According to PET-OMAD-S+D3(BJ) (machine-learned potential), Se$_{4}$TeZn$_{5}$ (I-4m2, no. 119) (ε$_{biax}$ = +2% in the (100) plane) (remark: without LO-TO splitting) has a maximum zone-center phonon frequency (no LO-TO splitting) of 234 cm-1.
At the PBEsol level, PbHg2ZnTeS3 (Pmm2) shows a ΔH$_{f}$ of -0.3 eV/atom.
At the PBEsol level, AlGeMn$_{2}$ (I4mm, no. 107) (uniaxial strain ∥ [110]: +2%) shows a calculated bandgap of 0.0 eV.
According to SCAN, Ge$_{4}$HfV$_{4}$W$_{2}$Zr (I4mm, no. 107) has a DOS near E$_{F}$ (about ±0.4 eV) of 0.521 states/eV per atom.
At the PBEsol level, Al$_{2}$Co$_{6}$Hf$_{3}$In (Immm, no. 71) shows a ΔH$_{mix}$ relative to HfCo$_{2}$Al (Fm-3m) and HfCo$_{2}$In (Fm-3m) of 4.173 meV/atom, a ν (Hill average) of 0.284, a longitudinal wave velocity of the polycrystalline aggregate of 5.341 km/s, a S-wave velocity of the polycrystalline material of 2.933 km/s and an elastic Debye temperature θ$_{D}$ of 406.8 K.
At the QSGW level, MgCN2 (P63/mmc) (+2.25% shear strain between [1-100] and [0001]) shows a calculated bandgap of 7.1 eV.
At the PBEsol level, h-MgO (P63/mmc) (at 4 GPa) shows an atomic volume of 11 A^3/atom. In the lab, MgO (Fm-3m) at ambient pressure shows a volume of 9.34 Å³/atom (diffraction).
At the PBEsol level, Ag$_{3}$CsSe$_{2}$ (P-3m1, no. 164) shows a B$_{0}$ of 12 GPa.